InNb3 (Pm-3n, #223) by rev-vdW-DF2 -> calculated band gap 0.00 eV; vs expt.: band gap 0 eV (a metal, no gap)
AsP2Sb3Sc6 (C2/m, #12), under biaxial strain of -0.5% in the (010) plane by HSE12s+SOC -> calculated band gap 0.00 eV
CoRuSb2 (P2_1/m, #11) by DFT-PBEsol -> calculated band gap 0.00 eV
rhombohedral Lu6MoO12 (R-3), -3% uniaxial strain along [0001] by DFT-HSE06 -> calculated band gap 3.32 eV
AgCuGa2Se4 (Fmm2, #42) by DFT-PBEsol -> calculated band gap 0.00 eV
Li2Ba2SbBi (P-6m2), +3% shear strain between [0001] and [11-20] by DFT-HSE06 -> calculated band gap 1.17 eV
Br6RbV (F-43m, #216), fixed CsVBr6 cell by HSEsol -> calculated band gap 1.41 eV
C2H5Cl (P21/c) by B3PW91 -> calculated band gap 7.60 eV
Cl7FeW (P1, #1) by r²SCAN+D3(BJ) (remark: doubtful: the gap is so narrow that the bands may be crossed or inverted) -> calculated band gap 0.09 eV
CuGa2SbSe2 (I-4m2, #119) by DFT-HSE06 -> calculated band gap 0.30 eV
Pt2Se8SnZr (P1, #1), (001) in-plane biaxial strain of +2%, no out-of-plane cell relaxation by DFT-HSE06 -> calculated band gap 1.16 eV
V2GaC (P63/mmc), +2.4% biaxial strain in the (10-10) plane, other dimensions held by HSEsol -> calculated band gap 0.00 eV
InMg2O6Sb (R3, #146), ε = +2% along [0001], all other strain components zero by DFT-HSE06 -> calculated band gap 3.93 eV
O9V4 (Pnma, #62) by TM -> calculated band gap 0.00 eV
LiO4ScZn2 (Aem2, #39) by DFT-PBEsol -> calculated band gap 2.61 eV
HgK2Se2 (C2/m, #12) by DFT-HSE06 -> calculated band gap 2.49 eV
hexagonal Gd2O3 (P-3m1, #164), under biaxial strain of +0.8% in the (11-20) plane by DFT-HSE06 (remark: doubtful: the k-points may have missed a band edge, or a crossing of bands) -> calculated band gap 5.56 eV; vs expt.: unstrained Gd2O3 (Ia-3): band gap 5.6 eV
S2Se4TiZr2 (P3m1, #156), under biaxial strain of +1% in the (0001) plane by rVV10 (remark: doubtful: the gap is so narrow that the bands may be crossed or inverted) -> calculated band gap 0.02 eV
Co4Ge2LaSc3Si2 (I4mm, #107), under biaxial strain of -2% in the (001) plane by DFT-PBEsol -> calculated band gap 0.00 eV
Ba2PrRuO6 (P4/mmm), +4.5% uniaxial strain along [100] by DFT-HSE06 -> calculated band gap 0.00 eV
Co2FePd3 (Pmm2, #25), uniaxial strain ∥ [001]: -1.5% by AM05 -> calculated band gap 0.00 eV
HgMg3S6Zn2 (P1, #1), Cm configuration, 33% heteroatomic pairs by DFT-r2SCAN -> calculated band gap 2.24 eV
LiPdV2 (P4/mmm, #123) by DFT-HSE06 -> calculated band gap 0.00 eV
CdN2Zr (P3m1, #156), fixed ZnZrN2 cell by DFT-HSE06 -> calculated band gap 3.20 eV
La4O3 (I4/mmm, #139), under biaxial strain of -0.5% in the (001) plane by DFT-HSE06 -> calculated band gap 0.00 eV
AuBiSr (P6_3/mmc, #194), fixed CaAuBi cell by DFT-HSE06 -> calculated band gap 0.00 eV
C8H6O2 (P21/c) by evGW@r²SCAN -> calculated band gap 5.75 eV
Zn2Hg3S2Te3 (Cm) by B3PW91 -> calculated band gap 0.55 eV
Mg2O4Ti (Imma, #74) by evGW0@r²SCAN -> calculated band gap 7.05 eV
CrN4TiW2 (P3m1, #156), P3m1 configuration, 14% heteroatomic pairs by v2-sregTM -> calculated band gap 0.00 eV
LuHBrI (P3m1) by r²SCANh -> calculated band gap 4.11 eV
CrOsRu4Ta6 (Immm, #71), under 6 GPa pressure by DFT-HSE06 -> calculated band gap 0.00 eV